DFT results

As measured, NiMnO3 (rhombohedral, R-3) has a band gap of 2.2 eV (nanostructure, UV-visible absorption).
Task: estimate the r2SCAN result for NiMnO₃ in R3c, rhombohedral.
Answer: computed direct band gap 1.00 eV

Q: What does HSE06 give for Cs₂Rb₂BeP₂ in R3̄m, rhombohedral?
A: The computed direct band gap is 2.13 eV.